First-principles data

compound & symmetry & system & functional & volume [Å³ per atom] & lab value \\
\hline
MgCdZnTe$_3$ & P3m1, no. 156 & - & DFT (r2SCAN) & 32.5 & - \\
θ-aluminum(III) oxide & - & -2.4% uniaxial strain along [001] & rigid-ion Morse (force field) & 8.9 & unstrained Al2O3 (C2/m): volume = 9.37 Å³/atom (diffraction) \\
lithium calcium germanate (Li$_2$CaGeO$_4$) & I$\bar{4}$2m, no. 121 & -1% biaxial strain in the (001) plane & SevenNet-l3i5 (machine-learned potential) & 11.3 & unstrained Li2CaGeO4 (I-42m): volume = 10.89 Å³/atom (diffraction) \\
Hf$_2$CN & C2/m, no. 12 & - & PET-OMAD-S (machine-learned potential) & 11.8 & - \\
caesium (Cs) & Im$\bar{3}$m, no. 229 & - & DFT (PBE) & 116.6 & volume = 110.45 Å³/atom (5 K, diffraction) \\
ScSbTe$_3$ & R3m, no. 160 & - & PBE+D3(BJ) & 29.8 & - \\
sinoite (disilicon dinitride oxide) & - & -1.6% biaxial strain in the (001) plane & DFT (PBEsol) & 11.7 & unstrained Si2N2O (Cmc21): volume = 11.76 Å³/atom (diffraction) \\
ordered PbS$_{0.75}$Te$_{0.25}$ & R$\bar{3}$m, no. 166 & - & DFT (r2SCAN) & 28.5 & - \\
Cd2Ta2O7 & Fd-3m & -1.5% biaxial strain in the (001) plane & CHGNet 0.3.0 (machine-learned potential) & 13.0 & unstrained Cd2Ta2O7 (Fd-3m): volume = 12.71 Å³/atom (diffraction) \\
Ti$_2$PtZn & P4/mmm, no. 123 & - & MACE-MPA-0 (machine-learned potential) & 15.7 & - \\
Li$_2$LaIn & Fm$\bar{3}$m, no. 225 & - & DFT (PBE) & 22.6 & - \\
YMn6Al6 & Immm & - & DFT (PBE) & 14.6 & - \\
Fe$_3$Pt$_2$Ni$_3$ & P4mm, no. 99 & -4.5% uniaxial strain along [110] & MACE-MPA-0 (machine-learned potential) & 12.5 & - \\
Ta3Ru3Ge2Si & P-6 & - & DFT (PBE) & 15.4 & - \\
ZnMnSeS & P3m1, no. 156 & - & DFT (PBE) & 22.9 & - \\
V$_2$Cr$_2$O$_5$F$_7$ & C2, no. 5 & - & PBE+U & 12.8 & - \\